Simulation summary

monoclinic In2Al4N3Sb3 (Cm) by GGA-PBEsol => volume per atom 20.4 Å³ per atom
cubic Ti (titanium) (Fm-3m) by r²SCAN => electronic density of states near the Fermi level (within about 0.2 eV) 1.563 states/eV per atom, average electron speed at the Fermi level 3.499 10⁵ m/s, VRH shear modulus G 39.30 GPa, Hill-averaged Young's modulus 105.5 GPa, ν_H 0.342, polycrystalline longitudinal sound velocity 5.985 km/s; vs observed: Ti (P63/mmc): shear modulus = 44 GPa, Poisson's ratio = 0.34 (>99% pure), longitudinal speed of sound = 6100 m/s (298 K); Ti (hcp, P63/mmc): Young's modulus = 116 GPa
orthorhombic Mn3Ir4Ga (Pmmm) by HSE06 (remark: doubtful: it includes the strain energy of another functional's geometry) => formation energy per atom -0.23 eV atom⁻¹
Bi4SeSTe4 (C2/m), C2/m order with 100% unlike pairs by LDA (remark: doubtful: it includes the strain energy of another functional's geometry) => formation energy per atom -0.26 eV atom⁻¹
hexagonal URhIn (P-62m) by GGA-PBEsol => density 12.59 g cm⁻³, average nearest-neighbor distance ⟨d_NN⟩ 2.797 angstrom, unit cell dimension a 7.117 angstrom, c-axis lattice parameter 4.112 angstrom, ⟨d_NN⟩ (In site, 4-fold coordination) 2.719 angstrom
orthorhombic Mn5Co6Ga (Cmmm) by GGA-PBEsol => electronic density of states near the Fermi level (within about 0.4 eV) 0.731 states/eV per atom, spin polarization near E_F 74.12 %, VRH shear modulus G 115.7 GPa, Hill-averaged Young's modulus 297.0 GPa, highest spin moment of any atom 2.761 μB, ν_H 0.283
Al6NP4As (P3m1) by GFN1-xTB (tight binding) => volume per atom 20.0 Å³ per atom
triclinic Pt2S3Te (P-1) by GGA-PBEsol => volume per atom 19.9 Å³ per atom
monoclinic Ta6CoC3S6 (C2/m) by LDA => magnetization M 0.05 μ_B/atom
orthorhombic MgSc5Mn3Ni3 (Imm2) by HISS => magnetization M 0.83 μ_B/atom
rhombohedral Hf3Fe4Al (R-3m) by GGA-PBEsol => formation energy per atom -0.40 eV atom⁻¹
tetragonal U2RuGa8 (P4/mmm), +2.4% uniaxial strain along [001], other dimensions held by LDA (remark: not the ground state; doubtful) => highest spin moment of any atom 1.232 μB